| Compound | Space group | System | Functional | Remark | Result | observed |
|---|---|---|---|---|---|---|
| Hg3Se2Br2 | C2/m | - | B3LYP | it relaxed far from the starting structure | energy of formation -0.37 eV per atom | - |
| MgCu2 | Fd-3m | - | PET-OMat, Reuss's bound at 300 K, on a structure that the potential relaxed and DFT didn't | - | bulk modulus 84 GPa | bulk modulus = 87.99 GPa (298 K, adiabatic) |
| cubic MnV2O4 | - | - | DFT (LDA) | - | bulk modulus 212 GPa | - |
| bcc elemental iron | - | - | r2SCANh | - | volume 12.1 Å³ per atom | volume = 11.76 Å³/atom (298 K, diffraction) |
| ZrI3 | Pmmn | - | r2SCAN0 | - | volume 41.6 Å³ per atom | ZrI3 (P63/mcm): volume = 37.78 Å³/atom (diffraction) |
| carbon (C) | Fd-3m | - | BEEF-vdW | - | TO phonon at Γ 1299 cm⁻¹; LO phonon at Γ 1299 cm⁻¹ | zone-centre TO phonon = 1333 cm⁻¹ (diamond, natural diamond, Raman), zone-centre LO phonon = 39.9 THz (diamond, 300 K, degenerate TO/LO mode, Raman spectroscopy) |
| zinc chromium selenide (ZnCr2Se4) | Fd-3m | - | HSE06+D3 | D3 may have made this false | net moment 0.86 μB per atom | saturation moment per atom = 0.8571 μB (spinel, 2 K, magnetisation) |
| paraelectric antimony sulphoiodide | - | after r2SCAN+rVV10 structural relaxation | r2SCAN+rVV10 with independent particles and G0W0's gap, at long wavelengths | - | refractive index 3.02; birefringence 0.601 | SbSI (phase not stated): refractive index = 3.8 (single crystal, greatest principal value, typical value) |
| alpha-BeCl2 | Ibam | - | DFT-HSE06 | - | theoretical band gap 7.63 eV | - |
| cobaltous bromide (CoBr2) | P-3m1 | - | revPBE+D3 | D3 may have made this false | volume 23.3 Å³ per atom | - |
| scheelite-type calcium molybdenum oxide | - | - | r2SCAN+D4 | without LO-TO splitting | top optical phonon 898 cm⁻¹ | highest zone-centre phonon = 880 cm⁻¹ (scheelite, powder, Raman) |
| dicalcium ferrite (Ca2Fe2O5) | Pnma | - | DFT-HSE06 | - | bulk modulus 137 GPa | - |
| neodymium tetraboride (NdB4) | P4/mbm | - | LAK | - | energy of formation -0.58 eV per atom | formation enthalpy = -266 kJ/mol, or -0.552 eV per atom (give or take 0.016, at 298 K) |
| zincblende gallium(III) antimonide | - | - | PBEsol, harmonic, on the crystal relaxed again in that | - | TO phonon at Γ 220 cm⁻¹ | zone-centre TO phonon = 230.5 cm⁻¹ (zincblende, 4.2 K, infrared reflection or Raman) |
| KAg11V4O16 | Pbca | - | DFT-HSE06 | - | theoretical least direct gap 2.37 eV | - |
| LaCu2 intermetallic | P6/mmm | - | r2SCAN+D4 | - | energy of formation -0.16 eV per atom | - |
| tetragonal sodium tetrathiophosphate | - | - | r2SCAN0 | without LO-TO splitting | top optical phonon 586 cm⁻¹ | highest zone-centre phonon = 570 cm⁻¹ (powder, 100 K, Raman) |
| iodargyrite (silver monoiodide) | - | - | LAK | - | isotropic shear modulus 5.35 GPa; isotropic Young's modulus 15.0 GPa; isotropic Poisson's ratio 0.405; elastic constant C11 33.7 GPa; elastic constant C12 24.1 GPa; elastic constant C13 21.0 GPa | shear modulus = 4.4 GPa (β), Young's modulus = 12 GPa (β), Poisson's ratio = 0.4 (β), C11 = 29.3 GPa (β, single crystal, 298 K, constant electric field), C12 = 21.3 GPa (β, single crystal, 298 K, constant electric field), C13 = 19.6 GPa (wurtzite, 298 K) |
| BaFeF4 | Cmc21 | on the r2SCAN+rVV10 structure | DFT-HSE06 | on the structure from r²SCAN+rVV10, of the electrons alone, at long wavelengths | refractive index 1.55; birefringence 0.0366 | - |
| rocksalt thorium nitride | - | - | HSE06+D3 | - | volume 16.5 Å³ per atom | volume = 17.07 Å³/atom (diffraction) |
| rock-salt RbF | Fm-3m | on the r2SCAN structure | G0W0 from r2SCAN | - | theoretical least direct gap 9.97 eV | band gap = 10.35 eV (NaCl structure) |
| sylvite (muriate of potash) | - | - | PET-MAD, harmonic, on a structure that the potential relaxed and DFT didn't | - | TO phonon at Γ 147 cm⁻¹ | zone-centre TO phonon = 142 cm⁻¹ (infrared reflectivity oscillator fit) |
| HoIr2 | Fd-3m | - | rev-vdW-DF2 | - | lattice constant a 7.515 Å | a = 7.49 Å (C15 Cu2Mg type) |
| zincblende indium monophosphide | - | - | revPBE | - | bulk modulus 56 GPa | bulk modulus = 71.1 GPa (zincblende, single crystal, 300 K, from measured elastic constants, ultrasonic wave velocities) |
| rhombohedral silver tantalate | R3c | - | HSE06, corrected for spin-orbit coupling | - | theoretical least direct gap 3.49 eV | - |
| perovskite terbium manganite | - | - | optB86b-vdW | without LO-TO splitting | top optical phonon 629 cm⁻¹ | highest zone-centre phonon = 612.2 cm⁻¹ (powder, polarized micro-Raman at room temperature) |
| hexagonal Laves phase LaOs2 | - | - | r2SCANh | - | spin moment of Os 0.21 μB | - |
| calcium boride (CaB6) | Pm-3m | - | r2SCANh | - | volume 10.1 Å³ per atom | volume = 10.17 Å³/atom (diffraction) |
| trirhenium nonachloride (ReCl3) | R-3m | - | optB86b-vdW | - | energy of formation -0.86 eV per atom | formation enthalpy = -264 kJ/mol, or -0.684 eV/atom (298 K) |
| CsCl-type thallium monoiodide | Pm-3m | - | revPBE | - | volume 42.5 Å³ per atom | volume = 36.99 Å³/atom (diffraction) |
| alpha-caesium chloride | Pm-3m | - | HSE06+D3 | - | theoretical band gap 6.64 eV | band gap = 8.3 eV (CsCl type, mostly low-temperature values) |
| hübnerite (manganese tungsten oxide) | - | - | DFT-r2SCAN | in its own antiferromagnetic order | net moment 0.00 μB per atom | - |